crystal & symmetry & method & bulk modulus [GPa] & expt. \\
\hline
B-type Sc2O3 & C2/m & r²SCAN & 190 & Sc2O3 (Ia-3): bulk modulus = 189 GPa (powder, equation of state) \\
GeO$_4$Ru & Cmmm & LDA & 264 & - \\
1T-palladium disulfide & P$\bar{3}$m1 & r²SCAN & 31 & - \\
LiSbP2S6 & R3 & r²SCAN & 17 & - \\
HfRuIr2Ga2 & P-3m1 & r²SCAN+rVV10 & 241 & - \\
BeZr6Cl12 & P-1 & r²SCAN & 21 & - \\
BiCuO$_2$ & Pbca & r²SCAN+U & 37 & - \\
H$_5$P$_2$Pd$_{12}$ & Pmm2 & r²SCAN & 166 & - \\